Calculated properties

| Compound | Symmetry | Theory | Result | experiment |
|---|---|---|---|---|
| Zr2CS2 | P-3m1, no. 164 | DFT-r2SCAN | density 4.48 g/cm³; cohesive energy 6.36 eV/atom; states at Fermi level 0.158 per eV per atom | - |
| Hg2OHCl | Cm, no. 8 | DFT-r2SCAN | density 7.15 g/cm³; energy above competing phases 23 meV/atom; cohesive energy 2.15 eV/atom | - |
| CaSnI4 | Pmm2 | rev-vdW-DF2 | formation energy -1.0 eV per atom | - |
| Ag4Sr3Te | R-3m, no. 166 | r2SCAN+rVV10, from the Fermi surface | mean plasma frequency 3.70 eV | - |
| Ca2P2S6 | P21/c, no. 14 | DFT-r2SCAN | formation energy -1.2 eV per atom | - |
| 1T-Nb2CS2 | P-3m1, no. 164 | r2SCAN+D3 | net magnetic moment 0.0 μB per atom | - |
| AlGeVO6 | C2, no. 5 | DFT-r2SCAN | volume 18 Å³ per atom | - |
| LiGe | I4mm, no. 107 | DFT-r2SCAN | volume 17 Å³ per atom | LiGe (I41/a): volume 17.23 Å³/atom (293 K, diffraction) |